First-principles data

[PET-OMat-S (machine-learned potential)] ScNbC2 [R-3m]: ΔH_f = -0.62 eV/atom
[GGA-PBEsol] BiO₈V₂Y [No. 82]: ΔH_f = -2.57 eV/atom
[MS2] BrPTi₂ [No. 187], +2% biaxial strain in the (0001) plane, other dimensions held: density of states within about 0.2 eV of the Fermi energy = 0.727 states/eV per atom, mean Fermi velocity ⟨v_F⟩ = 2.084 10⁵ m/s
[GGA-PBE] Co₃NiSi₈ [No. 12], -1.2% uniaxial strain along [001]: theoretical band gap = 0.00 eV
[GGA-PBE] C₅Si₄Sn [No. 160], -1.6% uniaxial strain along [0001]: m_e* = 0.34 m₀
[SevenNet-l3i5 (machine-learned potential)] AuPt [No. 166]: compression modulus = 191 GPa
[GGA-PBE] HfTi5C3N3 [Pm], +4.5% shear strain between [001] and [010]: density of states within about 0.4 eV of the Fermi energy = 0.319 states/eV per atom, ΔE vs. the undeformed cell = 12.53 meV atom⁻¹, τ_shear = 8.679 GPa
[PBE+U] F₁₁Hf₂KNi [No. 12]: V/N = 15.3 Å³ per atom
[GGA-PBE] Fe₄In₉La₉Y₂ [No. 65]: maximum local spin moment = 1.900 μB
[GGA-PBEsol] rock salt lead sulphide: V/N = 25.6 Å³ per atom [lab value: volume = 26.06 Å³/atom (250 K, diffraction)]
[PBEsol+D3(BJ)] ClHNa₂ [No. 166], +1% biaxial strain in the (10-10) plane, other dimensions held (remark: without LO-TO splitting): top zone-centre optical mode = 685 cm⁻¹
[PBE+U] cubic perovskite lead zirconium oxide: theoretical band gap = 2.35 eV